Calculated properties

In3GaAs2NSb [Cm] by AM05 (remark: doubtful: it includes the strain energy of another functional's geometry) → energy relative to the composition-weighted average of In3GaAs3Sb and In3GaN3Sb in their Cm forms 115.3 meV atom⁻¹
Ag2PbO2 [C2/c], (010) in-plane biaxial strain of -1.2% by DFT (PBEsol) → atomic volume 17 A^3/atom; vs measured: unstrained Ag2PbO2 (C2/c): volume = 17.30 Å³/atom (diffraction)
Y2Rh3Cu [R-3m] by MACE-MPA-0 (machine-learned potential) → lowest ω_opt(Γ) (< 0 if imaginary) 68.07 cm-1
Rb2TiCl4Br2 [I4/mmm], under biaxial strain of +2.4% in the (001) plane, other dimensions fixed by DFT (r2SCAN) → strain energy E_s 3.071 meV atom⁻¹, average in-plane normal stress (+ tensile, − compressive) 0.645 GPa
Mo2ZrS3Te3 [P3m1] by rVV10 → C33 47.45 GPa, C44 13.41 GPa, Poisson's ratio from the Hill-averaged bulk and shear moduli 0.264
Cu2GaBSe4 [I-4] by SevenNet-l3i5+D3(BJ) (machine-learned potential) → lowest ω_opt(Γ) (< 0 if imaginary) 51.67 cm-1
Ta2Si [I4/mcm] by TM → atomic volume 16 A^3/atom
Cs2PtS2 [Immm] by DFT (PBEsol) → m_h* (harmonic average over directions) 0.981 m₀, Hill shear modulus 17.49 GPa, Young's modulus (Voigt–Reuss–Hill average) 45.25 GPa, Poisson's ratio from the Hill-averaged bulk and shear moduli 0.293, polycrystalline longitudinal sound velocity 3.093 km/s
SrSnP2O8 [C2/m] by DSH → theoretical E_g (direct) 8.362 eV
Y2PdAg [P4/mmm] by hybrid DFT (HSE06) (remark: without LO-TO splitting) → highest phonon wavenumber at q = 0 (without LO–TO splitting) 170 cm-1
KBrF2 [P6_3/mmc] by GW (G0W0 from r2SCAN) → theoretical energy band gap 7.0 eV
ZnAgGaTe3 [Cm] by hybrid DFT (HSE06) → theoretical E_g (direct) 0.938 eV
Mg3Hg2ZnS6 [P3m1] by optB88-vdW → m_h* (harmonic average over directions) 0.332 m₀
BaMgAu [P4/nmm] by HISS (remark: doubtful: it relaxed to a cell whose proportions differ from the given one's by over 8%) → theoretical energy band gap 0.0 eV
RbK2ReO4 [I-4], (001) in-plane biaxial strain of -0.8% by LC-ωPBE → lowest ω_opt(Γ) (< 0 if imaginary) 71.70 cm-1
Na2AgI3 [Immm] by DFT (LDA) → electron band mass 0.23 m₀
Pd2Ag2Al [I4/mmm], +4.5% shear strain between [100] and [001] by DFT (r2SCAN) → lowest ω_opt(Γ) (< 0 if imaginary) 75.69 cm-1
K2CdPbO4 [P2/m] by HISS+SOC → theoretical E_g (direct) 3.336 eV, m_h* (harmonic average over directions) 1.469 m₀, Hill shear modulus 45.44 GPa, Young's modulus (Voigt–Reuss–Hill average) 117.1 GPa, Poisson's ratio from the Hill-averaged bulk and shear moduli 0.289, polycrystalline longitudinal sound velocity 4.900 km/s
NaCaLaBr6 [P3] by hybrid DFT (HSE06) → theoretical E_g (direct) 5.071 eV
Ca3Cd2Cu2As4 [P-3m1], (11-20) in-plane biaxial strain of -2.25% by DFT (r2SCAN) → atomic volume 21 A^3/atom
CsTlZrBr6 [R3] by hybrid DFT (HSE06) (remark: doubtful: it includes the strain energy of another functional's geometry) → energy relative to the composition-weighted average of Tl2ZrBr6 and Cs2ZrBr6 in their R-3 forms 7.273 meV atom⁻¹
Cu7Te [Fm-3m] by hybrid DFT (HSE06) (remark: doubtful: it includes the strain energy of another functional's geometry) → ΔE_f 0.1 eV per atom
ZrAuHg4 [P6/mmm] by OFR2 → ΔE_f 0.0 eV per atom
CaRhN [P4/mmm] by optB88-vdW → lowest ω_opt(Γ) (< 0 if imaginary) 159.3 cm-1
Ag2In2Te3Se [C2] by DFT (PBEsol) → bulk modulus B_0 46 GPa
Sr2AuN [R3m] by evGW0@r2SCAN → theoretical energy band gap 0.9 eV
Cd3Al3Sb3SO2 [Cm] by DFT (r2SCAN) → ΔE_f -0.7 eV per atom
Ni2Si [P-62m] by DFT (r2SCAN) → electron-phonon resistivity at 300 K 13 micro-ohm cm; vs measured: Ni2Si (orthorhombic, Pnma): resistivity = 25 μΩ cm (approximate)
TaPtAl [F-43m], uniaxially strained by -1.2% along [110] by DFT (PBEsol) → theoretical E_g (direct) 0.427 eV
MgHgZnTe3 [Pmm2] by optB88-vdW → theoretical energy band gap 0.5 eV
HfO2 [P42/nmc], -3.6% biaxial strain in the (001) plane by PET-OMAD-S (machine-learned potential) → Tr(κ_L)/3 at room temperature 7.058 W/m·K, phonon thermal conductivity κ_ph in the plane normal to c at room temperature 8.006 W/m·K, phonon thermal conductivity along the c-axis at room temperature 5.161 W/m·K, orientation-averaged phonon thermal conductivity at room temperature for isotopically pure material 7.069 W/m·K; vs measured: unstrained HfO2 (phase not stated): thermal conductivity = 1.14 W/(m K) (298 to 698 K), thermal conductivity = 1.73 W/(m K) (ceramic)
SrRhSn [P4/nmm] by MACE-MPA-0 (machine-learned potential) → atomic volume 27 A^3/atom